compound; symmetry; system; functional; remark; result; measured
SnSi4C5; P3m1; +2% uniaxial strain along [0001]; GGA-PBEsol; -; mean transverse strain -0.212 %; -
HAlO2; Cmc21; -; r2SCAN+D3(BJ); doubtful: it includes the strain energy of another functional's geometry; energy relative to the Pnma structure 14.06 meV/atom; -
B1 ScN; -; -; RPBE+SOC; -; volume 11.7 Å³/atom; volume = 10.94 Å³/atom (diffraction)
TiSi2TaC4; P3m1; -; GGA-PBE; -; volume 12.2 Å³/atom; -
3C-SiC; F-43m; -; GGA-PBE; -; energy relative to the P63mc structure 0.64 meV/atom; -
SnS; Pnma; -; GGA-PBEsol; -; longest distance from Sn to its first shell of neighbours 2.677 Å; -
α-quartz-type GaAsO4; -; -1% biaxial strain in the (0001) plane; SevenNet-l3i5 (machine-learned potential); -; "energy relative to the unstrained cell 0.537 meV/atom; mean in-plane stress, positive in tension -0.597 GPa"; -
In3GaTe2Se2; P3m1; -2% uniaxial strain along [1-100]; PBE+D3(BJ); -; "hole mass (harmonic mean over directions) 0.117 m_e; energy relative to the unstrained cell 2.331 meV/atom; uniaxial stress, positive in tension -1.108 GPa"; -
Ta2O5; Pmmn; -1% biaxial strain in the (100) plane; GGA-PBE; doubtful: the cell's symmetry or starting geometry may have kept it from a lower structure; "lattice constant a 3.896 Å; density 7.503 g/cm³; mean distance to the nearest neighbour 1.942 Å; shortest distance from Ta to its first shell of neighbours 1.903 Å; longest distance from Ta to its first shell of neighbours 2.200 Å; strain normal to the (100) plane 0.821 %"; unstrained Ta2O5 (phase not stated): density = 8.2 g/cm³ (printed as specific gravity)
BaNi2PAs; P4mm; +1.6% uniaxial strain along [110], other dimensions held; GGA-PBE; -; net moment 0.08 μB/atom; -
TiC; P6_3/mmc; +1% biaxial strain in the (10-10) plane; PET-OMat-S (machine-learned potential); -; "energy relative to the unstrained cell 2.052 meV/atom; mean in-plane stress, positive in tension 2.810 GPa"; -
Ba3SrTe4; Pm-3m; +2% uniaxial strain along [110], other dimensions held; HSE06@PBE; -; calculated band gap 2.20 eV; -
TaNbN2; P-6m2; -; GGA-PBE; -; energy of formation -1.26 eV/atom; -
AuGa3; Pm-3n; at 2.5 GPa; vdW-DF-cx; -; calculated band gap 0.00 eV; -
Ti4ZnSnN2; P-6m2; -1% biaxial strain in the (0001) plane; GGA-PBE; -; density of states within about 0.2 eV of the Fermi level 0.540 states/eV per atom; -
wurtzite InN; -; -; GGA-PBE; doubtful; "shear modulus (Hill average) 51.94 GPa; Young's modulus (Hill average) 136.3 GPa; elastic constant C11 197.8 GPa; elastic constant C12 93.91 GPa; elastic constant C13 75.68 GPa; elastic constant C33 204.8 GPa"; "C12 = 104 GPa (298 K); InN (P63mc): C11 = 225 GPa (film, grazing-incidence inelastic x-ray scattering), C13 = 108 GPa (film, grazing-incidence inelastic x-ray scattering), C33 = 265 GPa (film, grazing-incidence inelastic x-ray scattering)"
B2 CoAl; -; on the lattice of CoFe; PW91; -; net moment 0.00 μB/atom; -
cubic perovskite PbSnO3; Pm-3m; on the lattice of BaSnO3; GW (G0W0@PBE); -; calculated smallest direct gap 3.028 eV; unstrained PbSnO3 (Fd-3m): band gap = 2.8 eV (powder, UV-vis diffuse reflectance)
NiAs-type MoN; -; -; GGA-PBEsol; -; density of states within about 0.2 eV of the Fermi level 0.796 states/eV per atom; -
Ta3Co3Ge2Si; P-6; -; SevenNet-l3i5 (machine-learned potential); -; "shear modulus (Hill average) 53.31 GPa; Young's modulus (Hill average) 146.0 GPa; elastic constant C11 241.7 GPa; elastic constant C12 149.1 GPa; elastic constant C13 166.2 GPa; elastic constant C33 235.4 GPa"; -
In4Te2SeS; P3m1; -; r2SCAN+D3(BJ)-ATM+SOC; -; hole mass (harmonic mean over directions) 0.143 m_e; -
SiGe; P3m1; +3% biaxial strain in the (0001) plane, other dimensions held; MACE-MPA-0 (machine-learned potential); -; "energy relative to the unstrained cell 21.90 meV/atom; mean in-plane stress, positive in tension 4.963 GPa"; -
NbW; Pm-3m; -; GGA-PBEsol; -; volume 16.4 Å³/atom; -
VSn3S8; -; freestanding sheet, +1.5% biaxial strain in its plane; RPBE; doubtful: the cells may be in different spin or electronic states, so their differences needn't come from the stated change; work function 6.17 eV; -
cubic AlAs; -; +4.5% shear strain between [110] and [001]; HSE06@PBE; -; calculated smallest direct gap 2.508 eV; unstrained AlAs (F-43m): smallest direct gap = 3.02 eV
wurtzite InP; P6_3mc; -; r²SCAN; -; volume 25.7 Å³/atom; InP (F-43m): volume = 25.41 Å³/atom (diffraction)
Li4In2GaBi; R-3m; -; AM05; doubtful; density of states within about 0.2 eV of the Fermi level 0.322 states/eV per atom; -
CdZn5STe5; P3m1; -; Stillinger-Weber (force field); -; elastic constant C44 21.49 GPa; -
Cu3PS2Se2; C2; +2.25% shear strain between [100] and [010]; r²SCAN; -; "energy relative to the unstrained cell 1.385 meV/atom; shear stress 1.052 GPa"; -
CuFeC2O6; R-3; -1.5% biaxial strain in the (0001) plane; GGA-PBE; -; volume 9.7 Å³/atom; -
TaRuIrCo; Pmmm; -; r²SCAN; doubtful: it includes the strain energy of another functional's geometry; energy of formation -0.36 eV/atom; -
BaSrZr2O6; Pmm2; -; GGA-PBEsol; -; lowest optical phonon at the zone centre (negative if imaginary) 49.42 cm⁻¹; -